rev-vdW-DF2 predicts that Co1 Cu1 Ni2 (#166) has a net magnetization of 0.7 Bohr magnetons per atom.
PBEsol predicts that Pd1 Pt1 Ta2 (#65) has a room-temperature resistivity of 12 μΩ·cm.
PET-OMat-S (machine-learned potential) predicts that C2 N6 Si1 Y2 (#12) (remark: doubtful: the cell and its end members may not have kept one structure) has an energy of mixing ΔE_mix (reference states: Y2C3N6 and Y2Si3N6, both in space group C2/m) of 251.2 meV atom⁻¹.
PBEsol gives Pb1 Sc2 (#194) an E_f of -0.4 eV atom⁻¹.
r2SCAN predicts that D1a WNi4 (+2% uniaxial strain along [100], other dimensions held) has a lowest zone-center optical phonon frequency (negative if imaginary) of 172.7 cm^-1.
r2SCAN gives RuRhZnSn (F-43m) a lowest zone-center optical phonon frequency (negative if imaginary) of 176.3 cm^-1.
SevenNet-l3i5 (machine-learned potential) predicts that Ga3 Pt2 Sr1 (#191) (remark: without LO-TO splitting) has a highest-frequency Γ mode without LO–TO splitting of 218 cm^-1.
HSE06 gives ilmenite-type ZnGeO3 (R-3) a calculated E_gap of 4.4 eV.
Experimentally, unstrained GeO2 (P42/mnm) has a volume of 9.26 Å³/atom (diffraction). MACE-MPA-0 (machine-learned potential) predicts that alpha-cristobalite GeO2 (-1.5% biaxial strain in the (100) plane) has an average volume per atom of 16 Å^3/atom.
HSE12s gives RuPtNi2Ge2 (P4mm) a density of states within about 0.2 eV of the Fermi energy of 0.218 states/eV per atom, a DOS spin polarization near EF of -55.55 % and a largest atomic spin magnetic moment of 1.214 μB.
mBEEF predicts that C4 Hf1 Si3 (#115) has an E_f of -0.2 eV atom⁻¹.
r2SCAN predicts that Ag2 Ba1 Mg1 (#166) has a density of states within about 0.2 eV of the Fermi energy of 0.519 states/eV per atom and a Fermi velocity averaged over the Fermi surface of 6.258 10⁵ m/s.
PBEsol+DMFT gives Mn1 Zn12 (#204) (on the lattice of MnAl12) a largest long-lived d-shell local moment in the paramagnetic state of 2.616 μB and a largest instantaneous d-electron local moment of 2.961 μB.
HSE06 predicts that Cd4 S5 Sn1 (#44) has an E_f of -0.6 eV atom⁻¹.
MACE-MPA-0+D3(BJ) (machine-learned potential) gives Al1 S1 Si1 (#166) (+0.75% biaxial strain in the (0001) plane) an average volume per atom of 20 Å^3/atom.
PBEsol gives Ba1 I1 O6 Rh1 (#149) an elastic modulus C13 of 56.35 GPa, an elastic modulus C33 of 118.2 GPa, an elastic modulus C44 of 35.74 GPa, an isotropic Poisson ratio (VRH) of 0.325, a vL (polycrystal) of 5.173 km/s and a vt (polycrystal) of 2.635 km/s.
r2SCAN predicts that PdAg (P-6m2) (remark: without LO-TO splitting) has a highest-frequency Γ mode without LO–TO splitting of 195 cm^-1.
SCAN predicts that Ba1 Pt2 Zn4 (#139) has an average volume per atom of 17 Å^3/atom.
r²SCAN+SOC predicts that Al5 Ru3 (#99) has an average volume per atom of 15 Å^3/atom.
HSEsol+SOC predicts that Ag1 Hf2 Pd3 (#99) (+0.5% uniaxial strain along [001]) has a density of states within about 0.2 eV of the Fermi energy of 0.260 states/eV per atom, a total energy per atom referenced to zero strain of 0.287 meV atom⁻¹ and a uniaxial stress (tension positive) of 1.039 GPa.
PBEsol gives As1 Cu2 Na1 Te4 (#121) an E_f of -0.1 eV atom⁻¹.
PBEsol gives C1 Mg1 Ti1 Zr2 (#123) an elastic modulus C33 of 250.4 GPa, an elastic modulus C44 of 82.45 GPa, a direction-averaged Drude plasma frequency of 3.597 eV, an ab-plane unscreened plasma frequency of 3.635 eV, an intraband plasma frequency ωp (E ∥ c) of 3.520 eV and a ρ0λ averaged over transport directions of 14.65 10⁻¹⁶ Ω m².
HSE03 gives Sn3Te4 (R-3m) a density of states within about 0.2 eV of the Fermi energy of 0.538 states/eV per atom.
HSEsol+SOC gives CaZn2Ag2 (I4/mmm) a density of states within about 0.2 eV of the Fermi energy of 0.364 states/eV per atom.
Experimentally, ZnS (F-43m) at ambient pressure has a highest zone-centre phonon of 277.5 cm⁻¹ (16 K, Raman scattering). PBEsol gives hexagonal ZnS (at 4 GPa) (remark: without LO-TO splitting) a highest-frequency Γ mode without LO–TO splitting of 360 cm^-1.
SCAN+rVV10 gives Cs5 Rb3 Te4 (#6) (remark: doubtful) a hole effective mass mh* harmonically averaged over directions of 1.385 m_e.
PBEsol gives NaLaOsH6 (F-43m) an ε(0) of 12.
Hartree-Fock predicts that SrMg2Sb2 (I4/mmm) has a max. Γ phonon freq. (computed cell) of 312.7 cm^-1.
DD-RSH-CAM predicts that Ca2Cu4Se3S (Cm) has a calculated E_gap of 2.4 eV.
r2SCAN gives MgCd2Sn2Te5 (I-4m2) a calculated density of 4.824 g cm⁻³, an average nearest-neighbor distance of 2.909 Å, an a-axis length of 4.657 Å, a lattice constant c of 35.69 Å and an average of the 4 shortest interatomic distances from the Sn site of 3.092 Å.
HSE06 predicts that D019 Fe3Sn (P63/mmc) (+1% uniaxial strain along [1-100], other dimensions held) has a calculated E_gap of 0.0 eV.
PBEsol gives Br4 Fr1 K3 (#65) (on the lattice of FrRb3Br4) a lowest zone-center optical phonon frequency (negative if imaginary) of 32.22 cm^-1.